| Compound | Space group | Theory | Result | measured |
|---|---|---|---|---|
| CdCrO4 | Cmcm | HSE | calculated least direct gap 3.54 eV | - |
| Li3BiZn2O6 | C2/m | HSE | calculated least direct gap 3.21 eV | - |
| CaSnS2 | R-3m | r²SCAN | calculated least direct gap 1.54 eV | - |
| RbBiHgSe3 | Cmcm, #63 | HSE | calculated least direct gap 1.84 eV | - |
| ordered Ba0.5Sr0.5As | P63/mmc, #194 | r2SCAN+rVV10 | calculated least direct gap 0.22 eV | - |
| cubic perovskite barium zirconium oxide | - | HSE | calculated least direct gap 4.98 eV | smallest direct gap 4.86 eV (cubic perovskite, UV-visible transmittance) |
| Ac2GeI2 | R-3m, #166 | HSE | calculated least direct gap 0.87 eV; calculated band gap with spin-orbit coupling 0.79 eV | - |
| Li10AuN3 | P-6m2, #187 | HSE | calculated least direct gap 0.92 eV | - |